r2SCAN meta-GGA predicts that Ba1 Bi1 Li1 in P-6m2, no. 187 has a volume of 34.0 Å³ per atom.

DFT (PBEsol) gives Mg1 O5 Zn4 in R-3m, no. 166 a mean electron mass of 0.22 electron masses.

HSE06 hybrid DFT gives In2Al2SbAs3 in Cm a volume of 27.0 Å³ per atom.

DFT (PBEsol) gives Hg1 Pd7 in Fm-3m, no. 225 a bulk modulus of 189 GPa.

PET-MAD-S 1.6 (machine-learned potential) gives cuprite copper(I) oxide a lowest optical phonon at the zone centre (negative if imaginary) of 64.66 cm⁻¹.

PET-OMat-S (machine-learned potential) predicts that Ag1 Al2 Ba1 in R-3m, no. 166 (remark: without LO-TO splitting) has a top optical phonon of 256 cm⁻¹.

r2SCAN meta-GGA predicts that Co2 Cu1 Nb3 in P-3m1, no. 164 (+2% uniaxial strain along [11-20]) has a lowest optical phonon at the zone centre (negative if imaginary) of 107.2 cm⁻¹.

r2SCAN meta-GGA predicts that IrO2 in P42/mnm has a resistivity at 300 K of 8.5 μΩ cm. As measured, IrO2 (P42/mnm) has a resistivity of 30 μΩ cm (295 K).

HSE06 hybrid DFT gives Cu1 Ga2 Li1 Se4 in I-42m, no. 121 (on the lattice of LiCuAl2Se4) (remark: without LO-TO splitting) a top optical phonon of 382 cm⁻¹.

HSE06+D3 predicts that C2BrNO in P-1 (remark: without LO-TO splitting) has a top optical phonon of 2382 cm⁻¹.

HSE06 hybrid DFT predicts that MgTiPd2 in Fm-3m has a bulk modulus of 137 GPa.

WC gives SnCu in R-3m a density of states within about 0.2 eV of the Fermi level of 0.367 states/eV per atom and a mean Fermi velocity of 12.29 10⁵ m/s.